Simulation summary

PrOs4P12 [Im-3, #204] was studied in r2SCAN, where its rms Fermi velocity equals 2.40 10⁵ m/s.
Mg5InAs [P4/mmm, #123] was studied in r²SCAN+rVV10, where its ratio of the two largest principal plasma energies (smaller/larger) equals 0.86, its solar absorptance of a flat surface equals 33 %, its daylight transmittance at a film thickness of 10 nm equals 19 %, its plasmonic quality factor −ε1/ε2 at 532 nm equals 0.47, its reflectance (532 nm) equals 64 % and its reflectance contrast between polarisations at 532 nm equals 4 points.
Within r²SCAN+rVV10, Hf2MoTe2 [I4/mmm, #139] is found to have a V/N of 23.3 Å3/atom.
Na3Li2Cu3Ti4O12 [Cmcm] was studied in r²SCAN+U, where its total magnetic moment per atom equals 0.00 μ_B/atom.
Sr8Be2GeSi5B4O28 [P2, #3] was studied in HSE06, where its theoretical Eg (direct) equals 6.48 eV.
BeB2S4 [I-4] was studied in PBEsol, where its ΔEf equals -0.63 eV/atom.
Within Meep, on r²SCAN+rVV10, IrTe3 [P21/c, #14] (gap: own, wavelength: 365, period: 100, width: 30, height: 150) is found to have a wire grid polarizer contrast ratio at 365 nm of 41.2 dB and a wire-grid transmittance T at λ = 365 nm of 63 %.
Ba4Zr3TiO12 [P4/mmm, #123] was studied in r²SCAN with the gap of HSE06, with independent particles, where its n_max at 532 nm equals 2.16.
Within r2SCAN, Au4Be2Bi [Cmcm, #63] is found to have an incompressibility of 81 GPa.
Within r2SCAN, dysprosium(III) oxide [P-3m1, #164] is found to have an incompressibility of 158 GPa. In the lab, Dy2O3 (Ia-3) shows a bulk modulus of 144 GPa (powder, sonic resonance).
NaCuPdO2 [Pnma, #62] (temperature: 300) was studied in Boltzmann equation in PET-MAD, on a structure that the potential relaxed and DFT didn't, where its isotropic average of the lattice thermal conductivity κl at 300 K from MLP-based BTE calculations equals 7.22 W/m·K, its κL along the highest-κL direction (BTE, MLIP, 300 K) equals 14.63 W/m·K, its κL along the lowest-κ direction at 300 K (MLIP, BTE) equals 2.26 W/m·K, its ratio of largest to smallest principal lattice thermal conductivity at 300 K from the phonon Boltzmann equation with a machine-learnt potential equals 6.47, its isotopically pure mean κL at 300 K (MLIP, BTE) equals 7.40 W/m·K and its mean ratio of phonon linewidth to phonon frequency at 300 K from the Boltzmann equation with MLIP force constants equals 1.60 %.
Within r²SCAN+rVV10, Ag2MgSiTe4 [I-42m, #121] is found to have a V/N of 30.8 Å3/atom.
The (310) surface of MnAlGe [Imm2] was studied in r2SCAN, where its surface formation energy equals 1.11 J m-2.
Mn3FeNi6 [Cm] (start: PBEsol) was studied in G0W0 from PBEsol, where its excited-electron lifetime at 2 eV from one-shot GW on top of PBEsol equals 3.3 fs, its hot-electron inelastic scattering length at 2 eV by G0W0 starting from PBEsol equals 0.9 nm, its PBEsol+G0W0 quasiparticle lifetime of holes 2 eV below the Fermi level equals 2.3 fs, its hole inelastic mean free path at 2 eV (G0W0 on top of PBEsol) equals 0.3 nm, its hot-electron inelastic scattering length at 5 eV by G0W0 starting from PBEsol equals 1.0 nm and its majority/minority spin ratio of the hot-electron mean free path at 2 eV from one-shot GW on top of PBEsol equals 32.9.
aluminum nitride [I-43d, #220] was studied in r²SCAN, for one domain at 0 K, where its absolute c-axis piezoelectric strain coefficient d33 equals 0.0 pC/N.
Ba3Al2Sb4 [Fdd2, #43] was studied in r2SCAN, where its incompressibility equals 33 GPa.